Computed values

When Pb7STe6 in R-3m is calculated with GGA-PBEsol, the elastic constant C13 is 36.28 GPa, the elastic constant C33 is 65.99 GPa, the elastic constant C44 is 45.78 GPa, the Poisson's ratio (Hill average) is 0.254, the longitudinal speed of sound in a polycrystal is 3.169 km/s and the transverse speed of sound in a polycrystal is 1.820 km/s.
When Zr$_2$Ru$_3$PdSi$_3$ in Amm2 is calculated with GGA-PBEsol, the elastic Debye temperature is 414.0 K.
We ran r²SCAN on TiHfMoC3 in Imm2 and found that its density of states within about 0.2 eV of the Fermi level is 0.316 states/eV per atom, its Drude plasma energy (mean over directions) is 5.102 eV and its resistivity times mean free path, ρλ (mean over directions) is 11.50 10⁻¹⁶ Ω m².
We ran HSE06+D3(BJ) on CuSiO$_3$ in Pmma (uniaxial [010] strain of +1.5%) (remark: not the ground state; without LO-TO splitting) and found that its highest zone-center phonon frequency is 1119 cm⁻¹.
We ran HSE on MgCdZn$_2$S$_4$ in P-42m ((001)-plane biaxial strain: +2%) and found that its lattice constant a is 5.687 Å, its lattice constant c is 5.501 Å, its density is 3.693 g/cm³, its mean distance to the nearest neighbour is 2.410 Å, its shortest distance from Cd to its first shell of neighbours is 2.532 Å and its longest distance from Cd to its first shell of neighbours is 2.532 Å.
We ran PBEsol+U on ZnCd2Se3 in P3m1 (-2% uniaxial strain along [0001]) and found that its volume is 25.9 Å³ per atom.
When TiRhPdCu in Pmmm is calculated with r²SCAN, the density of states within about 0.2 eV of the Fermi level is 0.231 states/eV per atom, the mean Fermi velocity is 3.620 10⁵ m/s, the Drude plasma energy (mean over directions) is 2.729 eV and the resistivity times mean free path, ρλ (mean over directions) is 34.02 10⁻¹⁶ Ω m².
We ran HSE on MnCuGa in P6$_3$/mmc (remark: doubtful) and found that its volume is 14.6 Å³ per atom.
When CdHg$_4$Te$_5$ in R3m is calculated with PET-MAD-S 1.6 (machine-learned potential), the formation energy is -0.29 eV per atom.
When TaP in R3m is calculated with rSCAN, the volume is 15.9 Å³ per atom.
We ran PET-OMAD-S (machine-learned potential) on CaCdZnO$_3$ in P2$_1$/m and found that its bulk modulus is 138 GPa.
When chalcopyrite ZnGeP$_2$ in I-42d ((001)-plane biaxial strain: -1%) is calculated with r²SCAN (remark: without LO-TO splitting), the highest zone-center phonon frequency is 399 cm⁻¹. When unstrained ZnGeP2 (I-42d) is measured, the highest zone-centre phonon is 399 cm⁻¹ (optical phonon spectroscopy).
We ran r²SCAN on NbAu$_4$ in I4/m and found that its lowest optical phonon at the zone centre (negative if imaginary) is 76.98 cm⁻¹.
When Ta2IrCo3 in R-3m is calculated with GGA-PBEsol, the lowest optical phonon at the zone centre (negative if imaginary) is -71.13 cm⁻¹.
When KTlS in P2$_1$/m is calculated with r²SCAN, the volume is 31.8 Å³ per atom.
When Ti2GaN in P63/mmc is calculated with DFT-LDA, the volume is 12.4 Å³ per atom.
When ZrTi$_2$SnS$_8$ in P2/m ((001)-plane biaxial strain: +1.5%) is calculated with r2SCAN+D3(BJ), the lattice constant a is 6.238 Å, the lattice constant b is 3.599 Å, the lattice constant c is 11.53 Å, the density is 3.607 g/cm³, the mean distance to the nearest neighbour is 2.502 Å and the shortest distance from Zr to its first shell of neighbours is 2.545 Å.
We ran r²SCAN on In$_2$Al$_2$P$_3$As in P-4m2 (uniaxially strained by +3% along [110], zero transverse strain) (remark: without LO-TO splitting) and found that its highest zone-center phonon frequency is 406 cm⁻¹.
When MoPt2 in Immm (-1% uniaxial strain along [010]) is calculated with r²SCAN, the lattice constant a is 2.771 Å, the lattice constant b is 3.916 Å, the lattice constant c is 8.332 Å, the density is 17.86 g/cm³, the mean distance to the nearest neighbour is 2.732 Å and the shortest distance from Mo to its first shell of neighbours is 2.757 Å. As measured, MoPt2 (Immm) has a = 2.748, b = 3.915, c = 8.238 Å (diffraction, on the paper's own axes).
We ran r²SCAN on CdZn5SSe5 in Pm and found that its density is 5.189 g/cm³, its mean distance to the nearest neighbour is 2.432 Å, its lattice constant a is 6.991 Å, its lattice constant b is 4.016 Å, its lattice constant c is 9.872 Å and its β of the conventional cell is 90.05 °.
When HfSnS$_3$Se in Cm is calculated with HISS, the calculated band gap is 1.73 eV.
We ran HSE06+D3(BJ) on ZrSe$_2$ in R-3m and found that its calculated smallest direct gap is 1.847 eV. When ZrSe2 (P-3m1) is measured, the smallest direct gap is 1.61 eV.
When V7Re in I4/mmm is calculated with OFR2, the density of states within about 0.2 eV of the Fermi level is 1.385 states/eV per atom.
We ran SevenNet-l3i5 (machine-learned potential) on LaZr$_2$Zn in P4/mmm and found that its volume is 24.2 Å³ per atom.
We ran r²SCAN on chalcopyrite CuGaTe2 in I-42d (+2% uniaxial strain along [100]) and found that its energy relative to the unstrained cell is 1.695 meV/atom and its uniaxial stress, positive in tension is 1.014 GPa.
We ran SOGGA on V$_5$Pb in Cmmm and found that its volume is 14.4 Å³ per atom.
We ran HSE on Na$_2$MnSnS$_4$ in I-4 (remark: doubtful: it relaxed to a cell whose proportions differ from the given one's by over 8%) and found that its volume is 26.0 Å³ per atom.
When HfNb$_2$N in P4/nmm ((001)-plane biaxial strain: +3%) is calculated with HSE (remark: doubtful: the average over energy may be far from the value at the Fermi level itself, and can even change the other way), the density of states within about 0.2 eV of the Fermi level is 0.548 states/eV per atom.
We ran GGA-PBEsol on IrPdNi₂Si₂ in P4mm and found that its elastic constant C33 is 398.2 GPa, its elastic constant C44 is 87.48 GPa, its Poisson's ratio (Hill average) is 0.355, its longitudinal speed of sound in a polycrystal is 5.656 km/s, its transverse speed of sound in a polycrystal is 2.684 km/s and its elastic Debye temperature is 390.2 K.
We ran GGA-PBEsol on Ti$_4$Pt$_4$Pb$_3$Si in Pmm2 and found that its lowest optical phonon at the zone centre (negative if imaginary) is 61.03 cm⁻¹.
We ran GGA-PBEsol on MgCd$_2$HgO$_4$ in Cmmm (remark: doubtful: the cell and its end members may not have kept one structure) and found that its energy of mixing from MgCd3O4 and MgHg3O4 in the Cmmm structure is -4.216 meV/atom.
We ran GGA-PBEsol on B3 MgSe (+3% (001) biaxial strain, out-of-plane dimension fixed) and found that its calculated smallest direct gap is 2.225 eV. Experiment gives unstrained MgSe (zincblende, F-43m) a band gap of 4.0 eV.